Task: estimate the PBEsol+D3 result for monoclinic TeBr3 in Cm, #8 (remark: doubtful).
Answer: mean electron mass 1.89 electron masses

Task: estimate the rev-vdW-DF2 result for cubic tantalum sulfide (TaS2) in Pa-3, #205.
Answer: energy of formation -0.8 eV per atom
As measured, TaS2 (P63/mmc) has a formation enthalpy of -354 kJ/mol, or -1.223 eV/atom (powder, Kubaschewski's thermochemical tables).